DFT results

orthorhombic calcium bromide, biaxially strained by +2.4% in the (100) plane, cell otherwise fixed / vdW-DF-cx / frequency of the lowest Γ-point optical mode (negative values denote imaginary frequencies): 38.02 cm-1
orthorhombic CaSnTi₂O₆ (#25) / DFT-PBEsol / E_form: -2.8 eV atom⁻¹
monoclinic ordered Ga₀.₂₅Al₀.₇₅N (#12), biaxially strained by +2% in the (001) plane, cell otherwise fixed / DFT-PBEsol / CBM effective mass: 0.26 m_0
tetragonal SrCaMn₂O₆ (#123) / DFT-PBE (remark: not the ground state) / max. atomic spin moment m_s: 2.620 μ_B
SrI2 (Fm-3m), -1.5% biaxial strain in the (001) plane / PBE+D3(BJ) / cell volume per atom: 41 Å3/atom [experimental value: unstrained SrI2 (Pbca): volume = 41.18 Å³/atom (diffraction)]
hexagonal VTaC₂ (#174), P = 10 GPa / DFT (r2SCAN) (remark: doubtful: the average over energy may be far from the value at the Fermi level itself, and can even change the other way) / DOS within ~0.4 eV of E_F: 0.391 states/eV per atom
rhombohedral LiTi₈O₁₃ (#148), P = 2 GPa / CHGNet 0.3.0 (machine-learned potential) / cell volume per atom: 11 Å3/atom
orthorhombic ordered Mg₀.₄Cd₀.₆O (#44), fixed Mg₂Zn₃O₅ cell / DFT-PBEsol / calculated direct gap E_g,dir: 0.636 eV
LaY3N4 (Cmmm), +1% biaxial strain in the (001) plane / PET-OMAD-S (machine-learned potential) / cell volume per atom: 15 Å3/atom
tetragonal Pb₂TiZrO₆ (#123), fixed Pb₂HfZrO₆ cell / rVV10 / calculated direct gap E_g,dir: 2.211 eV
trigonal ordered Cd₀.₇₅Hg₀.₂₅S (#156), -2% uniaxial strain parallel to [112̄0] / TPSS / calculated direct gap E_g,dir: 0.660 eV
NaBiTi2O6 (P4mm) / DFT-PBE (remark: doubtful) / CBM effective mass: 1.04 m_0
trigonal GaAl₅P₃As₃ (#156), under biaxial strain of +1% in the (0001) plane / DFT-PBEsol / static relative permittivity: 12
rock-salt aluminum nitride / PET-MAD-S 1.6 (machine-learned potential) (remark: without LO-TO splitting) / highest-frequency Γ mode without LO–TO splitting: 447 cm-1 [experimental value: AlN (F-43m): highest zone-centre phonon = 646 cm⁻¹ (film, infrared spectroscopic ellipsometry)]
trigonal ordered Ga₀.₇₅Al₀.₂₅As (#156), +1.5% uniaxial deformation along [0001], cell otherwise fixed / HSEsol / calculated direct gap E_g,dir: 1.260 eV [experimental value: Ga0.75Al0.25As (alloy, F-43m): band gap = 1.81 eV (film, 300 K, direct, reflectivity)]
orthorhombic NdNiIn₄ (#63) / DFT-PBE / unit-cell parameter a: 4.482 Å / cell length b: 16.86 Å / lattice parameter c: 7.288 Å
ZrNb7N8 (P2/m) / WC / DOS within ~0.4 eV of E_F: 0.417 states/eV per atom
trigonal Au₂In₆Sn (#164) / SevenNet-0 (machine-learned potential) / cell volume per atom: 27 Å3/atom
hexagonal VMoN₂ (#187), under biaxial strain of +1% in the (0001) plane / DFT (r2SCAN) / DOS within ~0.2 eV of E_F: 0.561 states/eV per atom / strain energy: 3.796 meV atom⁻¹ / average in-plane normal stress (+ tensile, − compressive): 6.542 GPa
Ga2AlAs2Sb (Imm2) / PET-MAD-S 1.6 (machine-learned potential) / arithmetic mean of the Voigt and Reuss shear moduli: 36.01 GPa / Hill-averaged Young's modulus: 90.03 GPa
ZnBi₂S₄, two-dimensional structure / DFT (LDA) / ionization potential: 6.4 eV
monoclinic WMoGeSi₃ (#6) / optB88-vdW / DOS within ~0.4 eV of E_F: 0.155 states/eV per atom
rock-salt RbI (Fm-3m) / RPBE / static relative permittivity: 7 [experimental value: static permittivity = 4.91 (290 K)]
Co3Cu2 (C2/m), +1.6% biaxial strain in the (100) plane / MEAM (force field) / cell volume per atom: 12 Å3/atom